Calculated properties

formula & space group & case & measured & method & remark & result \\
\hline
Zr$_{2}$PbBaO$_{6}$ & Amm2 & -3% biaxial strain in the (100) plane, other dimensions held & - & PBEsol & doubtful & hole effective mass (harmonic mean over directions) 1.384 m₀ \\
AlB$_{2}$Sb$_{3}$ & Cmcm & - & - & PET-MAD-S 1.6 (machine-learned potential) & doubtful: it includes the strain energy of another functional's geometry & formation energy from the elements 0.73 eV/atom \\
Hf$_{2}$N$_{2}$Se & P$\bar{3}$m1 & - & - & r²SCAN & - & elastic Debye temperature θ$_{D}$ 397.1 K \\
rocksalt zinc monoxide & - & - & ZnO (hexagonal, P63mc): formation enthalpy -350.5 kJ/mol, or -1.816 eV/atom (298 K) & SevenNet-0 (machine-learned potential) & doubtful: it includes the strain energy of another functional's geometry & formation energy from the elements -1.33 eV/atom \\
Ga$_{3}$InN$_{3}$Sb & Pmm2 & - & - & GFN1-xTB (tight binding) & - & volume per atom 15.9 Å³ per atom \\
Al$_{3}$PAs$_{2}$ & C222 & - & - & LDA & doubtful: it includes the strain energy of another functional's geometry & formation energy from the elements -0.50 eV/atom \\
Cu2O & Pn-3m & +2% uniaxial strain along [110], other dimensions held & unstrained Cu2O (cuprite, Pn-3m): electron mass 1 m_e (single crystal, 1.2 K, magneto-absorption up to 32 T with exciton level fit) & PBEsol & - & conduction-band effective mass 0.94 m₀ \\
fcc Fe & Fm-3m & - & Fe (phase not stated): Debye temperature 453 K (32 to 95 K, calorimetric, heat capacity Debye fit); Fe (α, Im-3m): transverse speed of sound 3.24 km/s (298 K) & PBE & not the ground state & v$_{t}$ (polycrystal) 3.969 km s⁻¹; elastic Debye temperature θ$_{D}$ 597.0 K \\
TiSiC2 & P3m1 & - & - & MACE-MPA-0 (machine-learned potential) & - & frequency of the lowest Γ-point optical mode (negative values denote imaginary frequencies) 69.63 cm⁻¹ \\
BiSbTe$_{3}$ & R3m & -0.75% uniaxial strain along [1-100] & - & PBE+D3(BJ) & - & mean lateral strain ε$_{lat}$ 0.253 % \\
Nb$_{4}$CN$_{3}$ & C2/m & P-3m1 order & - & r²SCAN & - & electronic density of states near the Fermi level (within about 0.4 eV) 0.289 states/eV per atom \\
cubic perovskite RbZnF3 & Pm-3m & +2% biaxial strain in the (110) plane & - & GW (G₀W₀@LDA) & - & calculated VBM–CBM gap 7.42 eV \\
ZrSi2 & Fm-3m & - & ZrSi2 (C49, Cmcm): formation enthalpy -151 kJ/mol (298 K) & r²SCAN+rVV10 & doubtful: it includes the strain energy of another functional's geometry & formation energy from the elements 0.24 eV/atom \\
MoW$_{4}$C$_{5}$ & Cm & at 20 GPa & - & LDA & - & electronic density of states near the Fermi level (within about 0.2 eV) 0.159 states/eV per atom \\
PdNi3Ge2Si2 & Pm & at 5 GPa & - & PBE & - & electronic density of states near the Fermi level (within about 0.2 eV) 0.269 states/eV per atom \\
ZnCdS$_{2}$ & R3m & - & - & HSE06@PBE & - & calculated VBM–CBM gap 2.37 eV \\
SnSiO$_{4}$ & Cmmm & -1% biaxial strain in the (001) plane & - & SCAN & - & hole effective mass (harmonic mean over directions) 1.379 m₀ \\
B1 lead monotelluride & - & +2.4% uniaxial strain along [001], other dimensions held & unstrained PbTe (cubic, Fm-3m): band gap 0.29 eV (300 K) & PBE0 & - & calculated VBM–CBM gap 1.72 eV \\
CuAl2 & P-3m1 & - & - & PBEsol & without LO-TO splitting & highest optical phonon frequency at Γ 348 cm⁻¹ \\
BaLiP & P$\bar{6}$2m & +1.6% biaxial strain in the (0001) plane & - & PBEsol & - & strain component in the direction normal to (0001) -1.182 % \\
VTiO$_{4}$ & Cmmm & +4.5% uniaxial strain along [001], other dimensions held & - & PBE & - & mean nearest-neighbor separation 1.974 Å; minimum first-shell coordination distance d$_{min}$ of Ti 1.987 Å; maximum distance from Ti to its first-shell neighbors 2.037 Å \\
Na4LiBr5 & I4/mmm & -1% uniaxial strain along [001] & - & r²SCAN & - & volume per atom 25.1 Å³ per atom \\
Pt4AgLiIn2 & P4/mmm & - & - & PET-OMat-S (machine-learned potential) & - & elastic stiffness coefficient c$_{44}$ 59.71 GPa \\
InTl$_{2}$Br$_{3}$ & Cmmm & - & - & WC & doubtful & conduction-band effective mass 0.16 m₀ \\
BeNaAs & P6$_{3}$/mmc & started as P63/mmc & - & PBE & - & formation energy from the elements -0.39 eV/atom \\
Mg$_{3}$PbSe$_{2}$Te$_{2}$ & R3m & - & - & PET-MAD-S 1.6 (machine-learned potential) & - & volume per atom 25.5 Å³ per atom \\
silicon(IV) oxide & C2/c & -4.5% uniaxial strain along [010] & unstrained SiO2 (phase not stated): electronic permittivity 2.37; unstrained SiO2 (quartz, P3121): refractive index 1.553 (at 589.3 nm, 293 K) & PBEsol & - & frequency of the lowest Γ-point optical mode (negative values denote imaginary frequencies) 75.93 cm⁻¹; mean high-frequency relative permittivity 2.325; direction-averaged n(0) 1.525 \\
CdK$_{4}$P$_{2}$ & R$\bar{3}$m & -1.6% uniaxial strain along [11-20] & - & PBEsol & doubtful & hole effective mass (harmonic mean over directions) 2.257 m₀ \\
Ti$_{2}$CN & Pmmn & +1.6% uniaxial strain along [010] & - & PET-OMat-S (machine-learned potential) & - & strain-induced change in total energy 3.493 meV/atom; uniaxial normal stress (compression negative) 6.808 GPa \\
CuAu-I-type Ga$_{2}$SbAs & - & - & - & PBEsol & - & D$_{calc}$ 5.456 g/cm^3; mean nearest-neighbor separation 2.523 Å; a-axis lattice constant 4.166 Å; lattice constant c 5.894 Å; avg. NN distance at the Sb site (4 neighbors) 2.612 Å \\
Cu$_{2}$CdMgO$_{4}$ & Pm & - & - & r²SCAN & doubtful & volume per atom 12.4 Å³ per atom \\
CoMoSi & F$\bar{4}$3m & - & - & PBEsol & - & net magnetization 0.00 μ_B/atom \\